When K2NiF4-type calcium orthogermanate is calculated with MACE-MPA-0 (machine-learned potential), the E − E(P21/c) is 108.4 meV per atom.

When GeSi5N8 in Pm is calculated with rev-vdW-DF2, the m$_{e}$* is 0.51 m0.

We ran revPBE on PtNi$_{3}$GeSi in P3m1, No. 156 and found that its theoretical VBM–CBM gap is 0.00 eV.

We ran HSE06 on wurtzite GaN in P63mc (on the lattice of AlN) and found that its theoretical VBM–CBM gap is 3.88 eV. Experiment gives unstrained GaN (2H, P63mc) a band gap of 3.4 eV.

We ran revPBE on GaAlWO$_{6}$ in P$\bar{4}$2$_{1}$m, No. 113 and found that its m$_{e}$* is 0.75 m0.

When yttrium orthoaluminate in Cm, No. 8 is calculated with GGA-PBE, the m$_{e}$* is 0.65 m0.

We ran rSCAN on NbWMo2 in Fm-3m and found that its average volume per atom is 16.1 Å^3/atom.

When LiPO2 in P3m1 is calculated with PBE+D3(BJ), the lowest Γ-point phonon frequency excluding acoustic modes (imaginary reported as negative) is -309.6 1/cm.

When Ni in Fm-3m (+1.6% uniaxial strain along [001], other dimensions held) is calculated with LDA, the net magnetization is 0.62 μB per atom. In the lab, unstrained Ni (Fm-3m) shows a saturation moment per atom of 0.6 μB (bulk).

When Ru2Cl3Br3 in Pm (+1% (001) biaxial strain) is calculated with r2SCAN+D3(BJ)-ATM, the theoretical VBM–CBM gap is 0.00 eV.

We ran GGA-PBEsol on C54 titanium digermanide in Fddd, No. 70 and found that its average volume per atom is 15.5 Å^3/atom. As measured, TiGe2 (Fddd) has a volume of 15.97 Å³/atom (diffraction).

We ran optB88-vdW on NbMoSe2Te2 in P-6m2 (remark: without LO-TO splitting) and found that its highest-frequency Γ mode without LO–TO splitting is 273 1/cm.

We ran GGA-PBEsol on ordered Ba$_{0.5}$Sr$_{0.5}$ZrSe$_{3}$ in P$\bar{6}$m2, No. 187 and found that its E$_{f}$ is -1.55 eV/atom.

We ran PBE+D3(BJ) on Janus SnSSe (at a pressure of 4 GPa) (remark: doubtful) and found that its theoretical VBM–CBM gap is 0.38 eV. As measured, SnSSe (alloy, P-3m1) has a band gap of 1.59 eV (nanostructure, diffuse reflectance).

We ran MACE-MPA-0 (machine-learned potential) on Sr$_{2}$ZrSnO$_{6}$ in Fm$\bar{3}$m, No. 225 (remark: without LO-TO splitting) and found that its highest-frequency Γ mode without LO–TO splitting is 777 1/cm.

We ran r²SCAN on wurtzite Si$_{0.5}$Ge$_{0.5}$ in P6$_{3}$mc, No. 186 and found that its theoretical minimum direct band gap is 0.767 eV.

We ran rev-vdW-DF2 on ordered W$_{0.25}$Mo$_{0.75}$O$_{3}$ in Pm, No. 6 and found that its E$_{f}$ is -2.11 eV/atom.

When NbW$_{3}$S$_{8}$ in P$\bar{6}$m2, No. 187 (at a pressure of 1.5 GPa) is calculated with PBE+D3(BJ), the average volume per atom is 17.2 Å^3/atom.

We ran PET-OMAD-S (machine-learned potential) on silver in Fm$\bar{3}$m, No. 225 and found that its bulk elastic modulus is 112 GPa. When it is measured, the bulk modulus is 103.6 GPa.

When nickel phosphorus triselenide in R3, No. 146 is calculated with HSE06, the theoretical VBM–CBM gap is 2.47 eV. Measurements on NiPSe3 (C2/m) find an optical gap of 1.2 eV.

We ran PET-OMAD-S (machine-learned potential) on Al3GaSb4 in P-43m (+2% biaxial strain in the (001) plane) and found that its average volume per atom is 29.6 Å^3/atom.

When PbSnO$_{2}$ in Pma2, No. 28 is calculated with rev-vdW-DF2, the a is 4.614 Å, the length of lattice vector b is 5.563 Å, the c-axis lattice parameter is 5.853 Å, the volumetric mass density is 7.912 g cm⁻³, the mean nearest-neighbor separation is 2.169 Å and the shortest bond length from Sn to its first coordination sphere is 2.113 Å.

When ordered Mn$_{2}$Ga$_{0.5}$Al$_{0.5}$B$_{2}$ in C2/m, No. 12 (ε$_{biax}$ = +1.5% in the (010) plane, all other strains zero) is calculated with CHGNet 0.3.0 (machine-learned potential), the elastic strain energy is 4.478 meV per atom and the average of the two in-plane principal stresses (tension taken as positive) is 4.569 GPa.

When ordered Mg$_{0.75}$Cd$_{0.25}$ in Pm$\bar{3}$m, No. 221 (uniaxial strain ε = +0.8% along [001]) is calculated with CHGNet 0.3.0 (machine-learned potential), the average volume per atom is 22.1 Å^3/atom.

When rutile TiO2 in P42/mnm (-1% biaxial strain in the (001) plane) is calculated with r2SCAN+D3(BJ) (remark: without LO-TO splitting), the highest-frequency Γ mode without LO–TO splitting is 840 1/cm. When unstrained TiO2 (rutile, P42/mnm) is measured, the highest zone-centre phonon is 24.78 THz (B2g mode, Raman scattering).

When ordered Ge$_{0.5}$Si$_{0.5}$O$_{2}$ in P2$_{1}$, No. 4 is calculated with LDA, the theoretical minimum direct band gap is 4.157 eV.

We ran PBE+D3(BJ) on TiSnS$_{3}$Se in P3m1, No. 156 and found that its E$_{f}$ is -0.66 eV/atom.

We ran GGA-PBEsol on Na$_{2}$HCl in R$\bar{3}$m, No. 166 (+3% equibiaxial strain in (0001)) and found that its average volume per atom is 19.1 Å^3/atom.

We ran GGA-PBE on a sheet of YInTe2Cl2 and found that its a is 7.915 Å, its length of lattice vector b is 8.083 Å, its mean nearest-neighbor separation is 2.683 Å and its separation of the outermost nuclei along the surface normal is 3.537 Å.

When MgGePSb in R3m, No. 160 is calculated with PET-OMAD-S (machine-learned potential), the E$_{f}$ is 0.09 eV/atom.

When CaNi9Ag2 in P63/mmc is calculated with GGA-PBE, the E$_{f}$ is 0.02 eV/atom.

We ran r²SCAN on barium monoferrite (BaFe2S4) in I4/m (+0.8% biaxial strain in the (001) plane) and found that its strain along the (001) plane normal is -0.172 %.